First-principles data

With r²SCAN, we obtain for Sn5Ba3 in Cmcm, no. 63 a volume of 35.5 Å³/atom. In the lab, it shows a volume of 34.51 Å³/atom (diffraction).
With PBEsol, we obtain for ScCr2AlO6 in R3 (-0.8% uniaxial strain along [0001]) a volume of 9.7 Å³/atom.
Calculations on Pd3V in Pm-3m, no. 221 (+1% biaxial strain in the (001) plane) with r²SCAN yield a volume of 14.7 Å³/atom. Experiment gives unstrained Pd3V (I4/mmm) a volume of 14.34 Å³/atom (diffraction).
Calculations on GaCo9Sc2 in P4/mmm, no. 123 with MACE-MPA-0 (machine-learned potential) yield a volume of 12.5 Å³/atom.